First-principles data

indium nitride (InN) (F-43m) by r²SCAN -> average volume per atom 15.7 Å3/atom [lab value: InN (P63mc): volume = 15.39 Å³/atom (diffraction)]
ordered ZnSe0.5Te0.5 (P4/mmm) by LDA -> average volume per atom 19.8 Å3/atom
InPd2Zn (Fm-3m) by GGA-PBEsol -> average volume per atom 15.5 Å3/atom
ordered ZnS0.2Te0.8 (R3m) by PET-MAD-S 1.6 (machine-learned potential) -> average volume per atom 26.7 Å3/atom
NbErSi (P4/nmm) by GGA-PBEsol -> average volume per atom 20.2 Å3/atom
CdZnPt8Co2 (I4/mmm) by GGA-PBEsol -> average volume per atom 14.4 Å3/atom
manganese aluminum (MnAl) (P4/mmm), at a pressure of 5 GPa by HSE (remark: doubtful) -> average volume per atom 14.2 Å3/atom
Sc2Si2Se7 (C2/m) by SCAN+rVV10 -> average volume per atom 25.8 Å3/atom
ZrSr4Ba2O8 (I4/mmm) by r²SCAN -> average volume per atom 18.7 Å3/atom
Ru2NbGe (Fm-3m) by HSE -> average volume per atom 14.4 Å3/atom
Pb3CdTe4 (P4/mmm) by GGA-PBEsol -> average volume per atom 31.9 Å3/atom
LiIn3 (Pm-3m) by r²SCAN -> average volume per atom 22.9 Å3/atom
Cu3Ag (I4/mmm) by r²SCAN -> average volume per atom 12.9 Å3/atom
HfSSe (P3m1), at a pressure of 1 GPa by LDA -> average volume per atom 21.4 Å3/atom
purple plague (AuAl2) (Fm-3m) by HSE -> average volume per atom 18.2 Å3/atom [lab value: volume = 18.00 Å³/atom (diffraction)]
Zr5Li (P4/mmm) by LDA -> average volume per atom 20.8 Å3/atom
MgScNiCu (F-43m) by GGA-PBEsol -> average volume per atom 15.0 Å3/atom
cesium tantalate (CsTaO3) (Pm-3m) by GGA-PBEsol -> average volume per atom 13.8 Å3/atom
Ti2NbC2 (R-3m) by PET-OMAD-S (machine-learned potential) -> average volume per atom 12.2 Å3/atom
ZnPtZr6 (Pm-3) by r²SCAN -> average volume per atom 20.4 Å3/atom
Zn2MgSSe2 (I-4m2) by r²SCAN -> average volume per atom 22.7 Å3/atom
IrRuSc2 (P4/mmm) by GGA-PBEsol -> average volume per atom 16.0 Å3/atom
ordered InCl0.4Br0.6 (C2/m) by PET-MAD-S 1.6 (machine-learned potential) -> average volume per atom 34.4 Å3/atom
3R-niobium disulfide (R3m) by LDA -> average volume per atom 18.0 Å3/atom
orthorhombic antimony sulfide by LDA -> average volume per atom 22.8 Å3/atom [lab value: volume = 24.30 Å³/atom (diffraction)]
phosphorus pentaselenide (P2Se5) (Fdd2) by GGA-PBEsol -> average volume per atom 30.3 Å3/atom [lab value: P2Se5 (P21/c): volume = 26.97 Å³/atom (295 K, diffraction)]
ZnMgSSe (R3m), at a pressure of 0.5 GPa by LDA -> average volume per atom 22.1 Å3/atom
karelianite (vanadium(III) oxide), (10-10)-plane biaxial strain: -3% by r²SCAN (remark: doubtful) -> average volume per atom 9.8 Å3/atom [lab value: unstrained V2O3 (R-3c): volume = 9.86 Å³/atom (diffraction)]
V4NiZn5O16 (C2/m) by GGA-PBEsol -> average volume per atom 10.9 Å3/atom
Mo2CaBaN2 (P-4m2) by r²SCAN -> average volume per atom 19.1 Å3/atom
WZrC2 (R-3m) by HSE -> average volume per atom 11.3 Å3/atom
Pt3Ti (I4/mmm) by r²SCAN-L -> average volume per atom 15.4 Å3/atom [lab value: Pt3Ti (P-3m1): volume = 14.61 Å³/atom (diffraction)]